Calculations on Cr(OH)F₂·H₂O [Cc, no. 9] with r²SCAN+U+rVV10 yield a maximum local magnetic moment of 2.41 μ_B, a Js of 0.00 T and a FM stabilisation energy against the most favourable competing order of -19.3 meV per magnetic atom.

With DFT-r2SCAN, we obtain for AgCoF5 [C2/c] a maximum local magnetic moment of 2.99 μ_B and a Js of 0.00 T.

With r²SCAN+rVV10, we obtain for Cr1 I6 Sc1 [R3, no. 146] a maximum local magnetic moment of 3.07 μ_B, a Js of 0.12 T and a FM stabilisation energy against the most favourable competing order of 2 meV per magnetic atom.

Calculations on chromium antimony triselenide [Pnma, no. 62] with DFT-PBE yield a maximum local magnetic moment of 2.81 μ_B, a Js of 0.29 T and a FM stabilisation energy against the most favourable competing order of 3 meV per magnetic atom. When it is measured, the saturation moment per atom is 0.6 μB (polycrystal, saturation magnetisation by VSM at 1.8 K).

With DFT-r2SCAN, we obtain for Ni2 Sc1 Si3 [I4/mmm, no. 139] a maximum local magnetic moment of 0.34 μ_B, a Js of 0.05 T, a modulus of the electron spin polarization P(EF) of 4 % and a FM stabilisation energy against the most favourable competing order of 0.0 meV per magnetic atom.

With DFT-r2SCAN, we obtain for LiLaRhO4 [I4/mcm] a maximum local magnetic moment of 1.47 μ_B, a Js of 0.00 T and a FM stabilisation energy against the most favourable competing order of -20 meV per magnetic atom.

With r²SCAN+U, we obtain for F3 Mn1 O3 W1 [P1, no. 1] a maximum local magnetic moment of 3.28 μ_B, a Js of 0.00 T and a FM stabilisation energy against the most favourable competing order of -2.2 meV per magnetic atom.

Calculations on Suzuki-type Li₆CoCl₈ with r²SCAN+U yield a maximum local magnetic moment of 2.68 μ_B, a Js of 0.00 T and a FM stabilisation energy against the most favourable competing order of -1 meV per magnetic atom.